DFT-HSE06 gives LaLuAl2O6 (P-3m1) (at 10 GPa) a computed minimum direct band gap of 5.728 eV.
DFT-HSE06 gives ordered Ba0.5Sr0.5AlF5 (Imm2) a computed minimum direct band gap of 7.670 eV.
HISS gives caesium hexafluorogermanate (Fm-3m) a computed minimum direct band gap of 9.946 eV.
HSE06+D3(BJ) predicts that C8H22N2O20 (P-1) (at 1.5 GPa) (remark: doubtful: the cell's symmetry or starting geometry may have kept it from a lower structure) has a computed minimum direct band gap of 4.804 eV and a hole effective mass (harmonic mean over directions) of 2.653 mₑ. In the lab, C8H22N2O20 (P-1) at ambient pressure shows an optical gap of 4.01 eV.
SCAN gives ZnMoN2 (P63mc) (remark: doubtful: the gap is so narrow that the bands may be crossed or inverted) a computed minimum direct band gap of 1.459 eV.
DFT-HSE06 gives palmierite-type strontium orthovanadate (+0.75% [1-100] uniaxial strain) a computed minimum direct band gap of 5.424 eV. In experiments on unstrained Sr3V2O8 (rhombohedral, R-3m), the optical gap is 3.85 eV (fundamental absorption boundary, optical absorption).
r2SCAN+rVV10 predicts that C3H5AuClN (P21/m) (at 1 GPa) has a computed minimum direct band gap of 3.731 eV.
DFT-r2SCAN gives Ti4Pb3SrO12 (Amm2) a computed minimum direct band gap of 2.190 eV.